Simulation summary

We ran r²SCAN on IrPtRh4Ni2Al8 in Imm2, orthorhombic (ε_[001] = -3%, uniaxial) and found that its lattice constant a is 6.183 Å, its b lattice parameter is 8.231 Å, its lattice parameter c is 8.247 Å, its D_calc is 8.959 g/cm³, its average nearest-neighbor distance ⟨dNN⟩ is 2.548 Å and its shortest bond length from Ir to its first coordination sphere is 2.530 Å. We ran GGA-PBEsol on CdLa2MnO6 in R-3, rhombohedral (lattice fixed to that of MgLa2MnO6) and found that its average nearest-neighbor distance ⟨dNN⟩ is 1.956 Å and its average nearest-neighbor distance at the 6-coordinate Cd site is 2.128 Å. When Cu4Ag2Al9 in P-1 is calculated with LDA, the density of states within about 0.4 eV of the Fermi energy is 0.318 states/eV per atom. When AlSb in Cmcm is calculated with LDA (remark: without LO-TO splitting), the maximum zone-center phonon frequency (no LO-TO splitting) is 249 1/cm. When AlSb (F-43m) is measured, the highest zone-centre phonon is 319 cm⁻¹ (infrared reststrahlen reflectivity). When MnNF in Pmn21, orthorhombic (2 GPa) is calculated with r²SCAN, the lattice constant a is 2.860 Å, the b lattice parameter is 4.761 Å, the lattice parameter c is 4.337 Å, the D_calc is 4.944 g/cm³, the average nearest-neighbor distance ⟨dNN⟩ is 1.889 Å and the shortest bond length from N to its first coordination sphere is 1.820 Å. When TiSnS2Se2 in Cm, monoclinic is calculated with rev-vdW-DF2, the theoretical band gap is 0.00 eV. When BeCaO2 in I-42d is calculated with MACE-MPA-0 (machine-learned potential), the volume per atom is 10.4 Å^3/atom. We ran SG4 on Pb4O2TeSe in Amm2, orthorhombic and found that its harmonic average of the effective mass of holes over crystal directions is 0.407 m_e.